Calculated properties

ordered Hg0.5Cd0.5O (space group C2/m) was studied in HSE06 hybrid DFT, where its theoretical direct gap E_g^dir equals 1.95 eV.
Within HSE06 hybrid DFT, CdAlSbTe (space group Pmn21) is found to have a theoretical direct gap E_g^dir of 1.84 eV.
Within HSE06 hybrid DFT, chalcopyrite CuInS2 (space group I-42d) is found to have a theoretical direct gap E_g^dir of 1.22 eV. In the lab, it shows a band gap of 1.5 eV (tetragonal, direct).
Within HSE06 hybrid DFT, Ruddlesden–Popper Ba3Sn2O7 is found to have a theoretical direct gap E_g^dir of 3.86 eV and a bandgap calculated with spin–orbit coupling (SOC) of 3.53 eV.
Within HSE06 hybrid DFT, Al7IrW12O48 (space group P1) is found to have a theoretical direct gap E_g^dir of 3.92 eV.
CaZnOS (space group P63mc) was studied in HSE06 hybrid DFT, where its theoretical direct gap E_g^dir equals 4.04 eV. Experiment gives it a band gap of 3.7 eV (hexagonal).
Tl3GdI6 (space group P21/c) was studied in HSE06 hybrid DFT, where its theoretical direct gap E_g^dir equals 3.66 eV and its bandgap calculated with spin–orbit coupling (SOC) equals 3.29 eV.
NaLa2RuO6 (space group P21/c) was studied in HSE06 hybrid DFT, where its theoretical direct gap E_g^dir equals 2.82 eV and its bandgap calculated with spin–orbit coupling (SOC) equals 2.72 eV.
Within HSE06 hybrid DFT, Ga2Si2O7 (space group P21/c) is found to have a theoretical direct gap E_g^dir of 5.84 eV and a bandgap calculated with spin–orbit coupling (SOC) of 5.80 eV.
Within HSE06 hybrid DFT, In5SnSb3Te (space group P1) is found to have a theoretical direct gap E_g^dir of 0.23 eV, a ρ of 5.52 g cm⁻³ and an energy above the lowest-energy combination of other phases of 11 meV atom⁻¹.
Within HSE06 hybrid DFT, Zn3BeSe4 (space group I-42m) is found to have a theoretical direct gap E_g^dir of 2.98 eV.
Cs3TiTe3 (space group C2/m) was studied in HSE06 hybrid DFT, where its theoretical direct gap E_g^dir equals 1.87 eV.
Within HSE06 hybrid DFT, Sr5Ga6O14 (space group Cmc21) is found to have a theoretical direct gap E_g^dir of 4.72 eV and a bandgap calculated with spin–orbit coupling (SOC) of 4.72 eV.
Within HSE06 hybrid DFT, Al(SO4)(OH) (space group C2/c) is found to have a theoretical direct gap E_g^dir of 8.24 eV.
Within r2SCAN meta-GGA, ordoñezite (ZnSb2O6) is found to have a theoretical direct gap E_g^dir of 1.66 eV. Experimentally, ZnSb2O6 (P42/mnm) has a band gap of 3.35 eV (powder, UV-vis diffuse reflectance).
Within HSE06 hybrid DFT, CuAu2AsS4 (space group I-42m) is found to have a theoretical direct gap E_g^dir of 0.25 eV, a bandgap calculated with spin–orbit coupling (SOC) of 0.14 eV, a ρ of 6.56 g cm⁻³ and an energy above the lowest-energy combination of other phases of 176 meV atom⁻¹.
Sn6SiO8 (space group P63mc) was studied in HSE06 hybrid DFT, where its theoretical direct gap E_g^dir equals 2.54 eV.
HgCd2Te3 (space group Cc) was studied in HSE06+D3, where its theoretical direct gap E_g^dir equals 1.13 eV, its bandgap calculated with spin–orbit coupling (SOC) equals 0.82 eV, its ρ equals 6.68 g cm⁻³ and its energy above the lowest-energy combination of other phases equals 4 meV atom⁻¹.
Within HSE06 hybrid DFT, Ba8SrAu4TaO16 (space group P1) is found to have a theoretical direct gap E_g^dir of 1.62 eV.
Ca3NCl3 (space group I4132) was studied in HSE06 hybrid DFT, where its theoretical direct gap E_g^dir equals 3.78 eV.
Within r2SCAN+rVV10, Hg2BeTe3 (space group Cc) is found to have a theoretical direct gap E_g^dir of 0.73 eV.
Sn3O4 (space group P21/c) was studied in HSE06 hybrid DFT, where its theoretical direct gap E_g^dir equals 2.82 eV, its bandgap calculated with spin–orbit coupling (SOC) equals 2.75 eV, its ρ equals 5.91 g cm⁻³ and its energy above the lowest-energy combination of other phases equals 14 meV atom⁻¹. Experimentally, Sn3O4 (P21/c) has a band gap of 2.46 eV (powder, nanostructure, UV-vis diffuse reflectance).
Within HSE06 hybrid DFT, Ba4SbAsO (space group I4mm) is found to have a theoretical direct gap E_g^dir of 1.20 eV.
Within HSE06 hybrid DFT, KPt2Se3 (space group P-3m1) is found to have a theoretical direct gap E_g^dir of 1.88 eV and a bandgap calculated with spin–orbit coupling (SOC) of 1.62 eV.